Q: What does HSEsol give for Hf3O20Ti7 (P2/c)?
A: The total magnetic moment per atom is 0.00 μ_B/atom.

Task: estimate the r²SCAN+U result for CuO6Sr2Ta (I4/m).
Answer: total magnetic moment per atom 0.00 μ_B/atom

Task: estimate the r²SCAN+U result for Na4GaVO4 (R-3m).
Answer: bulk modulus B_0 59 GPa

Task: estimate the the Bethe-Salpeter equation for an X-ray absorption spectrum (on r²SCAN's bands) result for HNO3 (Cm).
Answer: BSE absorption cross-section at the first N K-edge peak 7.28 Mb

Q: What does r²SCAN+D4 give for Ag2Li2Te4Y (P-3m1)?
A: The V/N is 26.2 A^3/atom.

Measurements on YBO3 (Cmcm) find a volume of 10.89 Å³/atom (diffraction).
Q: What does GGA-PBEsol give for YBO3 (R-3c)?
A: The V/N is 11.7 A^3/atom.

Q: What does r²SCAN give for CaSm2Ni2 (R-3m) (remark: 4f levels left out)?
A: The theoretical bandgap is 0.00 eV.

Q: What does r²SCAN+rVV10, for the best-conducting or the mean polarisation give for In2O6SnTa2 (R-3)?
A: The photon energy at which the interband ε_2 reaches 1 for the best-conducting or the mean polarization is 0.44 eV.

Task: estimate the r²SCAN result for Pd2SrZn2 (I4/mmm).
Answer: bulk modulus B_0 79 GPa

Q: What does r²SCAN give for CaMg2 (Fd-3m)?
A: The minimum over directions of the r2SCAN phonon-limited resistivity ρ at 300 K is 9.32 μΩ-cm, the resistivity anisotropy ρ_max/ρ_min (r2SCAN) is 1.00, the Ziman resistivity ρ_e-ph at T = 77 K (r²SCAN) is 1.31 μΩ-cm, the r2SCAN relative temperature coefficient of the electron-phonon resistivity, d(ln ρ)/dT, at 300 K is 0.367 % per K, the Drude relaxation time at 300 K (r2SCAN) is 18.8 fs and the ħω_p (r²SCAN) is 5.28 eV.

Q: What does GGA-PBEsol give for a (201)-oriented surface of Ba2O9Re2 (P4/nmm)?
A: The surface energy is 0.33 J/m2.

Q: What does r²SCAN give for InNbS2 (P-6m2)?
A: The spin polarization P of the electric current (P < 0 for minority spin) is 0.00 %, the ω_p,min over all directions is 2.57 eV, the largest plasma energy ħω_p along any direction is 3.37 eV, the product of bulk resistivity and electron mean free path is 25.9 10⁻¹⁶ Ω m², the resistivity × electron MFP, best axis is 22.4 10⁻¹⁶ Ω m² and the ρλ along the worst axis is 37.6 10⁻¹⁶ Ω m².

Task: estimate the PBEsol+U, of the electrons alone, at long wavelengths result for CrNbO4 (C2/m).
Answer: real part of the refractive index 2.344 and n_max − n_min 0.123

Q: What does GGA-PBEsol give for AcAl2Mg2 (I4/mmm)?
A: The total magnetic moment per atom is 0.00 μ_B/atom.

Q: What does Boltzmann equation in r²SCAN+rVV10 give for Ge4STe3 (R-3m) (temperature: 300)?
A: The isotropic average of the lattice thermal conductivity tensor at 300 K (Boltzmann transport, r2SCAN meta-GGA) is 2.76 W m⁻¹ K⁻¹, the κ_lat along the lowest-conductivity axis (T = 300 K, BTE, r²SCAN) is 0.59 W m⁻¹ K⁻¹, the lattice thermal conductivity anisotropy ratio κ_max/κ_min at 300 K (BTE, r2SCAN) is 6.47, the average relative linewidth ⟨Γ/ω⟩ at 300 K from the r2SCAN phonon Boltzmann equation is 2.23 % and the relative coherence contribution to the lattice thermal conductivity at 300 K (BTE, r2SCAN) is 7.03 %.

Task: estimate the DD-r²SCANH with spin-orbit coupling result for MgO3Zn2 (Immm).
Answer: excess of the smallest direct bandgap over the fundamental bandgap at the DD-r2SCANH level 0.76 eV

Q: What does r²SCAN+U give for NiCr2O7 (nickel dichromate) (I41/a) (remark: the magnetic order is undecided)?
A: The total magnetic moment per atom is 0.20 μ_B/atom.

Task: estimate the HSE06 with spin-orbit coupling where it matters, at 300 K result for Al2In4S9 (P63cm) (carriers: electrons).
Answer: electron density-of-states effective mass (HSE06) 1.74 m0

Q: What does r²SCAN give for Ba4CdPt5 (C2/m)?
A: The V/N is 26.2 A^3/atom.

Task: estimate the r²SCAN with the gap of HSE06, with independent particles result for BaK2S2 (P-3m1).
Answer: k (film, λ = 193 nm) 0.74 and n_film(193 nm) 2.11

When In2S3 (SOL-A) is measured, the formation enthalpy is -0.737 eV/atom (298 K).
Q: What does r²SCAN give for In2S3 (indium sulfide) (Cm)?
A: The formation energy from the elements is -0.73 eV/atom.

Q: What does r²SCAN+rVV10 give for a (0001)-oriented surface of HgPSb (P3m1)?
A: The surface energy is 0.41 J/m2.

Task: estimate the r²SCAN result for Cs8Mg3Zn9Te16 (P2).
Answer: E_hull (compound itself excluded from the hull) 0 meV per atom

Q: What does AMSET without the carriers' screening of phonons (r²SCAN's bands fitted to HSE06's, with spin-orbit coupling) give for AgInMg2Se4 (Cm)?
A: The Fröhlich scattering fraction for electrons in the impurity-free crystal at 900 K is 95 %, the best-to-worst-axis S²σ ratio at 900 K from AMSET, at the electron concentration that maximizes the best-axis S²σ is 1.9, the AMSET power factor at 900 K and optimal electron doping along the most favourable axis is 5.1 μW/(cm K²), the electrical conductivity σ calculated with AMSET for 10¹⁹ cm⁻³ electron doping at 900 K is 66 S/cm and the AMSET-calculated mobility at 900 K for an electron concentration of 10¹⁹ cm⁻³ is 41 cm²/(V s).

Task: estimate the r²SCAN, intrinsic part, bands filled at 300 K result for Al2O4Pt5 (P-3m1).
Answer: σ_SH (r2SCAN, spin ∥ spin current) 678 ħ/e S/cm and spin Hall conductivity (r2SCAN) 540 ħ/e S/cm

Q: What does r²SCAN give for N3NbSc2 (I4/mmm)?
A: The total magnetic moment per atom is 0.00 μ_B/atom.

Task: estimate the r²SCAN+U result for CrF3O3RbV (Cc).
Answer: bulk modulus B_0 74 GPa

Task: estimate the r²SCAN+rVV10 result for Ac2CuSbSe5 (Pnma) (remark: without LO-TO splitting).
Answer: top zone-centre optical mode 231 1/cm

Q: What does r²SCANh give for Mg2Si2Sr (I4/mmm)?
A: The D_calc is 2.84 g/cc and the E_hull (compound itself excluded from the hull) is -5 meV per atom.

Q: What does r²SCAN give for B2CoFe (Pmn21)?
A: The total magnetic moment per atom is 0.33 μ_B/atom.

Q: What does HSE give for PbSiF6 (lead fluorosilicate) (C2/c)?
A: The theoretical E_g^dir is 7.54 eV and the theoretical SOC-corrected band gap is 6.78 eV.

Q: What does r²SCAN+rVV10 give for Ba9Cd4Sb8Te (Pmc21)?
A: The V/N is 37.2 A^3/atom.